## Mg2AlSbN4 (Pmn21, no. 31)
a calculation of effective masses (r²SCAN on HSE06's structure, without spin-orbit coupling) results
energy separation between the CBM and the opposite-spin conduction band edge: 0.00 eV
energy separation to the next conduction band at the CBM: 1.83 eV
minimum VB1–VB2 splitting over states near the VBM: 0.01 eV
lowest hole effective mass in any crystal direction: 0.66 m₀
effective hole mass m_h* along the direction of largest mass: 39.04 m₀
magnitude of the exchange splitting of the valence band edge: 0.00 eV

## CdSnGeAsP(010) surface (P1, no. 1)
r²SCAN+rVV10 results
remark: may be polar
surface energy γ: 0.88 J m-2

## La2Rh2Au (P4/mbm, no. 127)
r²SCAN results
formation energy from the elements: -0.78 eV per atom

## chalcopyrite ZnSiP2 (I-42d)
the study of doping limits (r²SCAN, against HSE06's band edges) results
E_F − E_V at the p-type doping limit: -0.06 eV
n-type doping limit below the conduction band minimum: -0.053 eV

## Th4Pd15Zn (P4/mmm)
BEEF-vdW results
density: 11.63 g/cm3
energy above the convex hull of competing phases: 0 meV atom⁻¹
density of states at the Fermi level: 0.16 per eV per atom

## Y3InN (Pm-3m)
r²SCAN+rVV10 results
bulk modulus: 94 GPa

## SiTeS (P21/c, no. 14), point defect P_{S}
the study of a defect (r²SCAN+rVV10, against HSE06's band edges, with one trapped carrier's self-interaction removed) results
defect formation enthalpy at mid-gap E_F under the growth conditions most favourable to the defect: 0.94 eV

## Y5Se2 (C2/c)
LDA results
volume: 25.6 Å3/atom

## ordered Cd0.75Zn0.25Se (I-42m, no. 121)
r²SCAN+rVV10 results
volume: 26.8 Å3/atom

## PrOs2P2 (P3221, no. 154)
r²SCAN results
density: 10.68 g/cm3
energy above the convex hull of competing phases: 22 meV atom⁻¹
density of states at the Fermi level: 0.41 per eV per atom

## LaPd4P2 (P42/mnm, no. 136)
r²SCAN results
shear modulus of elasticity: 37 GPa
Young's modulus of elasticity: 102 GPa

## Bi2WO6 (Aea2)
HSE06 results
density: 9.12 g/cm3
experiment: Bi2WO6 (Pca21): density 9.5 g/cm³

## ilmenite MgSnO3
r²SCAN+rVV10 results
electron density-of-states effective mass: 0.32 m₀
hole density-of-states effective mass: 8.88 m₀
minimum energy separation to the next conduction band for states near the CBM: 3.20 eV
lightest principal electron mass: 0.32 m₀
effective electron mass m_n* in the direction of largest mass: 0.34 m₀
energy separation between the CBM and the opposite-spin conduction band edge: 0.00 eV

## CsDyMo2O8 (P2/c, no. 13)
r²SCAN results
density: 5.27 g/cm3
energy above the convex hull of competing phases: -44 meV atom⁻¹

## CaTi3O7 (Pnma, no. 62), point defect As_{Ti}
the study of a defect in HSE06 (with r²SCAN's lattice and size correction) results
HSE06 donor ionization energy: 1.77 eV
defect acceptor ionization energy E_A − E_V calculated with HSE06: 3.04 eV
distance of the deepest charge transition level from the closer band edge, calculated with HSE06: 1.77 eV

## 6H-SiC (P63mc), Zn on Si's site
the study of a defect (r²SCAN, against HSE06's band edges) results
defect formation enthalpy at mid-gap E_F under the growth conditions most favourable to the defect: 3.60 eV
defect formation energy at mid-gap on the lowest-energy site under the most favorable growth conditions: 3.57 eV

## Zr2N(110) surface (P42/mnm, no. 136)
r²SCAN+rVV10 results
electron work function: 3.42 eV

## double perovskite Sr2YTaO6
HSE06 results
computed E_g^dir: 5.53 eV
computed E_g^SOC: 5.46 eV
experiment: band gap 4.7 eV (powder, diffuse reflectance)

## Ba3Zn5In2O11 (F-43m, no. 216)
HSE06 results
computed E_gap: 3.40 eV

## Ni3Pd(111) surface (I4/mmm, no. 139)
r²SCAN results
electron work function: 4.51 eV

## Pd3Bi (Pmma, no. 51)
r²SCAN results
bulk modulus: 138 GPa

## Ac4GeTe3 (Cmmm, no. 65), wavelength: 633, thickness: 10
r²SCAN+rVV10 results
CIE 1976 colour parameter b*: -4
metric chroma (C*): 6
flat-surface solar absorptance: 65 %
T_vis (daylight, 10 nm thick film): 64 %
hyperbolic window width ΔE: 0.00 eV
polarised reflectance contrast ΔR at 633 nm: 6 points

## Mn3Al5 (I4/mmm, no. 139)
r²SCAN results
square root of the Fermi-surface average of v_F²: 4.74 10⁵ m/s
plasma frequency along the a axis: 3.52 eV
ħω_p,b: 3.52 eV
unscreened plasma frequency along c: 3.42 eV

## Ca4ZrN4 (P-1, no. 2)
DD-r²SCANH with spin-orbit coupling results
computed E_gap: 2.68 eV